Simulation summary

According to r²SCAN+D3(BJ)-ATM, tetragonal RbCs$_{3}$S$_{2}$ (P-4m2, #115) (P = 0.5 GPa) (remark: without LO-TO splitting) has a highest-frequency Γ mode without LO–TO splitting of 186 cm⁻¹. At the r2SCAN meta-GGA level, trigonal Zn$_{2}$MoTa$_{3}$C$_{2}$ (P3m1, #156) shows a density of states within about 0.2 eV of the Fermi energy of 0.292 states/eV per atom. According to r²SCAN+rVV10+SOC, tetragonal NbF$_{4}$ (I4/mmm, #139) (uniaxially strained by +2% along [100]) has a density of states within about 0.2 eV of the Fermi energy of 0.386 states/eV per atom, an energy difference ΔE with respect to the unstrained lattice of 4.422 meV per atom and a uniaxial stress σ (positive in tension) of 5.572 GPa. According to SevenNet-0 (machine-learned potential), Sc2Rh4Cu2B (I4/mmm) has a formation energy of -0.72 eV per atom. At the HSE06 hybrid DFT level, VS (Pnma) shows a calculated E$_{gap}$ of 0.00 eV. According to HSEsol, orthorhombic Sn$_{3}$CoRe$_{2}$ (Cmmm, #65) has a calculated E$_{gap}$ of 0.00 eV. At the SOGGA level, rhombohedral RhAgS$_{2}$ (R-3m, #166) shows a formation energy of -0.37 eV per atom. According to SevenNet-0 (machine-learned potential), Hf2Sn (Cmmm) has an average volume per atom of 22.0 A^3/atom. According to SOGGA, cubic GaCuPdIr (F-43m, #216) ((001)-plane biaxial strain: +1%) has a lowest q = 0 optical phonon frequency ν$_{opt}$ (minus sign if imaginary) of 146.2 cm⁻¹. According to DFT-LDA, wurtzite ZnS (P6$_{3}$mc, #186) (shear strain of +4.5% between the [1-100] and [0001] directions) has a calculated minimum direct band gap of 2.058 eV. In experiments on unstrained ZnS (2H, P63mc), the band gap is 3.91 eV (2 K, gap at Gamma). According to PET-OMAD-S (machine-learned potential), TaIr (I41/amd) has an elastic modulus C$_{44}$ of 126.4 GPa, a ν (Hill average) of 0.338, a polycrystalline P-wave velocity of 4.593 km s⁻¹, a transverse sound velocity v$_{t}$ of the polycrystalline aggregate of 2.270 km s⁻¹ and a θ$_{D}$ from elastic constants of 302.9 K. At the rVV10 level, Y2Cl2I3Br (P1) (on the lattice of Sc2Cl2I3Br) shows a calculated minimum direct band gap of 2.339 eV. At the optB88-vdW level, tetragonal AlIr$_{2}$HfY (I-4m2, #119) shows a density of states within about 0.2 eV of the Fermi energy of 0.691 states/eV per atom. According to HSE06+BSE, low quartz (SiO$_{2}$) ((0001)-plane biaxial strain: -2%) has a binding energy E$_{b}$ of the lowest-energy direct exciton of 1.210 eV and a 589 nm refractive index with excitonic contributions included of 1.652. Experiment gives unstrained SiO2 (quartz, P3121) a refractive index of 1.544 (optical frequencies). Experiment gives unstrained SiO2 (α-quartz, P3121) an exciton binding energy of 0.6 eV (single crystal, approximate, absorption edge minus first exciton peak). According to WC, hexagonal CuLuSi (P6$_{3}$mc, #186) ((0001)-plane biaxial strain: +2%) has an average volume per atom of 17.1 A^3/atom. In experiments on unstrained CuLuSi (P63/mmc), the volume is 17.33 Å³/atom (diffraction). At the GGA-PBEsol level, hexagonal NiTaAs (P6$_{3}$/mmc, #194) shows a formation energy of -0.32 eV per atom. At the r²SCAN+rVV10 level, CoPt2Pd (P4/mmm) shows a density of states within about 0.2 eV of the Fermi energy of 0.804 states/eV per atom, a mean magnitude of the group velocity on the Fermi surface of 4.924 10⁵ m/s, a near-E$_{F}$ spin polarization of -45.71 % and a largest local magnetic moment (spin contribution) of 2.239 Bohr magnetons. At the HISS level, trigonal Sn$_{2}$NbSr$_{3}$O$_{9}$ (P-3m1, #164) (remark: doubtful: the run may have ended in a false, metastable or unconverged electronic or spin state; without LO-TO splitting) shows a highest-frequency Γ mode without LO–TO splitting of 867 cm⁻¹. At the GGA-PBEsol level, tetragonal Al$_{2}$NbNi (P4/mmm, #123) shows a direction-averaged resistivity scaling figure of merit (ρ$_{0λ}$) of 11.39 10⁻¹⁶ Ω m², a ρλ perpendicular to the c-axis of 11.84 10⁻¹⁶ Ω m², a ρ$_{0λ}$ along c of 10.59 10⁻¹⁶ Ω m², a ν (Hill average) of 0.266, a polycrystalline P-wave velocity of 6.806 km s⁻¹ and a transverse sound velocity v$_{t}$ of the polycrystalline aggregate of 3.845 km s⁻¹. At the GGA-PBEsol level, BaRuCuGe2 (I-4m2) shows a formation energy of -0.35 eV per atom. At the PET-OMat-S (machine-learned potential) level, trigonal AlBN$_{2}$ (P3m1, #156) (P = 5 GPa) shows an average volume per atom of 8.2 A^3/atom. At the MACE-MPA-0 (machine-learned potential) level, orthorhombic GaIr$_{2}$ZrY (F222, #22) shows an average volume per atom of 19.9 A^3/atom. According to HSE06 hybrid DFT, KCd2InTe2Se2 (Fmm2) has a formation energy of -0.73 eV per atom. According to SevenNet-l3i5 (machine-learned potential), rhombohedral HfMgAs$_{2}$ (R-3m, #166) has an incompressibility of 77 GPa.